DFT results

crystal; symmetry; method; average volume per atom [A^3/atom]; measured
cubic V2Si2O7; Fd-3m; r2SCAN; 8.6; -
tetragonal Zn2SnGeP4; I-4; r2SCAN; 21.2; -
orthorhombic Y3CBi; Cmmm; r2SCAN; 24.3; -
HgAl2S4; I-4; r2SCAN; 22.7; volume 22.07 Å³/atom (diffraction)
MgSb2Se4; C2/m; r²SCAN+rVV10; 26.7; -
rhombohedral Gd4AsSe3; R-3m; r2SCAN; 24.9; -
orthorhombic CsAg2NbSe4; Ama2; r²SCAN+rVV10; 30.5; -
AgInGeSe4; I-4; HSE06+D3; 25.0; -
monoclinic magnesium thiocyanate; C2/m; r2SCAN; 18.4; -
orthorhombic Nd3AlS6; Cmc2_1; HSE06+D3; 23.8; -
tetragonal Ho5ZnSe4; I4/m; r2SCAN; 23.6; -
monoclinic CaPbGeO5; C2/c; r2SCAN; 13.6; -
monoclinic Cd2Si2AsP3; C2; r2SCAN; 21.9; -
SrN2; I4/mmm; r2SCAN; 15.4; -
orthorhombic IST; Immm; r²SCAN+rVV10; 28.8; -
Sr5Bi3O; I4/mcm; r²SCAN+rVV10; 33.1; -